formula & space group & case & observed & method & remark & result \\
\hline
Zn$_3$Fe$_2$Ge & No. 194 & - & - & rev-vdW-DF2 & - & net magnetic moment μ 0.8 Bohr magnetons per atom \\
LuInCr2O8 & P-3m1 & - & - & optB88-vdW & without LO-TO splitting & highest-frequency Γ mode without LO–TO splitting 993 cm^-1 \\
face-centered cubic Ir & - & under biaxial strain of -3% in the (110) plane & unstrained Ir (Fm-3m): volume = 14.15 Å³/atom (diffraction) & MEAM (force field) & - & volume per atom 14 A^3/atom \\
Hf$_3$SnPb$_2$O$_9$ & No. 65 & fixed Pb$_2$SnTi$_3$O$_9$ cell & - & r2SCAN meta-GGA & - & mean nearest-neighbour distance 2.109 Å; average distance from the Hf site to its 6 nearest neighbors 1.968 Å \\
C$_{10}$H$_8$I$_2$N$_2$Pt & No. 15 & at 6 GPa & - & r2SCAN+D3(BJ) & - & unit-cell edge length a 16.02 Å; b lattice parameter 9.355 Å; unit-cell edge length c 6.585 Å; theoretical density 4.252 g/cm^3; mean nearest-neighbour distance 1.295 Å; minimum first-shell distance around N 1.336 Å \\
V$_2$NiCoSb$_4$ & No. 149 & - & - & PET-OMat-S (machine-learned potential) & doubtful: it relaxed to a cell whose proportions differ from the given one's by over 8% & bulk modulus K 119 GPa \\
NiBaSe$_3$ & No. 194 & - & - & HISS & doubtful & calculated minimum direct energy gap 0.396 eV \\
CoFeCrYC & No. 47 & under biaxial strain of -4.5% in the (001) plane & - & GGA-PBEsol & - & DOS within ~0.2 eV of E$_F$ 0.834 states/eV per atom; near-E$_F$ spin polarization -21.44 %; largest atomic spin magnetic moment 1.038 Bohr magnetons; E$_{strained}$ − E$_{unstrained}$ 65.15 meV per atom; mean in-plane stress (negative in compression) -21.67 GPa \\
Nb$_2$Mg$_4$O$_9$ & No. 150 & ordered P321 structure with 8% unlike-atom pairs & Nb2Mg4O9 (P-3c1): volume = 10.79 Å³/atom (diffraction) & GGA-PBEsol & - & volume per atom 11 A^3/atom \\
V$_2$CuLaO$_7$Cl & No. 123 & - & - & r2SCAN meta-GGA & - & volume per atom 13 A^3/atom \\
B20 RuSi & - & - & - & GGA-PBEsol & doubtful: the gap is so narrow that the bands may be inverted & electron band mass 0.93 m_0 \\
Cu2HgSnSe2Te2 & P1 & P1 order with 50% unlike pairs & - & GGA-PBEsol & - & DOS within ~0.4 eV of E$_F$ 0.309 states/eV per atom; total-energy difference E − E(ordered C2) 37.95 meV per atom \\
Mn & No. 194 & at 10 GPa & Mn (I-43m) at ambient pressure: volume = 12.20 Å³/atom (diffraction) & GGA-PBEsol & - & volume per atom 10 A^3/atom \\
IrRuO$_4$ & No. 31 & - & - & SevenNet-0 (machine-learned potential) & - & E$_{form}$ -0.9 eV atom⁻¹ \\
VNi7 & Fm-3m & +3% biaxial strain in the (001) plane & - & r2SCAN meta-GGA & doubtful & net magnetic moment μ 0.3 Bohr magnetons per atom \\
C18H12N2S2 & P-1 & - & - & DFT-LDA & - & electron band mass 2.85 m_0 \\